Calculated properties

formula & space group & system & functional & remark & result & experimental value \\
\hline
orthorhombic ordered Mg0.2Zn0.8S0.6Se0.4 & Imm2 & - & DFT (r2SCAN) & - & effective mass of electrons 0.18 m0 & - \\
hexagonal NbS & P-6m2 & +1% (10-10) biaxial strain & DFT (LDA) & - & DOS near E_F (about ±0.2 eV) 0.641 states/eV per atom; average band velocity magnitude at E_F 5.571 10⁵ m/s & - \\
tetragonal MnPd & P4/mmm & - & hybrid DFT (HSE06) & not the ground state & V/N 15.6 Å³/atom & volume = 14.84 Å³/atom (diffraction) \\
monoclinic ordered BeHg0.5Zn0.5Te0.5Se1.5 & Cm & +1.6% (001) biaxial strain & DFT (PBEsol) & - & hole conductivity effective mass (directional harmonic mean) 0.241 m0; strain energy 3.702 meV per atom; mean in-plane stress σ_∥ (positive = tensile) 1.666 GPa & - \\
orthorhombic CuC2N3 & Cmcm & [001], [100] shear strain component = +1.2% & HSE06+BSE & - & median energy of optical transitions 5.225 eV & - \\
orthorhombic BeHgZn3S5 & Imm2 & - & DFT (r2SCAN) & - & hole conductivity effective mass (directional harmonic mean) 0.458 m0 & - \\
In3Ga4P6As & R3m & - & GFN1-xTB (tight binding) & - & V/N 23.9 Å³/atom & - \\
Mg2PN3 & Cmc21 & -2.4% biaxial strain in the (100) plane & SCAN & - & hole conductivity effective mass (directional harmonic mean) 1.138 m0 & - \\
monoclinic K2Hf2O5 & C2/m & - & MACE-MPA-0 (machine-learned potential) & - & formation energy -2.99 eV/atom & - \\
InGa2BSb4 & R3m & - & HISS & - & V/N 27.0 Å³/atom & - \\
cubic TiNb4Mo & F-43m & - & hybrid DFT (HSE06) & - & V/N 17.9 Å³/atom & - \\
trigonal RbMnBiCl6 & P312 & - & PET-OMat-S (machine-learned potential) & - & V/N 33.7 Å³/atom & - \\
monoclinic Na4K2I5Cl & C2/m & at the lattice parameters of Na4Ag2I5Cl & hybrid DFT (HSE06) & - & calculated lowest direct band-gap energy E_dir 4.727 eV; hole conductivity effective mass (directional harmonic mean) 0.811 m0 & - \\
In6N2P3Sb & Pm & -0.5% biaxial strain in the (010) plane & DFT (r2SCAN) & - & unit-cell parameter a 5.658 Å; lattice constant b 4.004 Å; length of lattice vector c 12.19 Å; mass per unit volume 5.599 g/cm3; mean NN distance 2.360 Å; shortest center-to-vertex distance in the Sb coordination polyhedron 2.734 Å & - \\
NbW3Se6Te2 & P-6m2 & - & rev-vdW-DF2 & - & calculated bandgap energy 0.00 eV & - \\
monoclinic ordered ScSi1.25Ge0.75 & Cm & - & DFT (PBEsol) & - & V/N 16.8 Å³/atom & - \\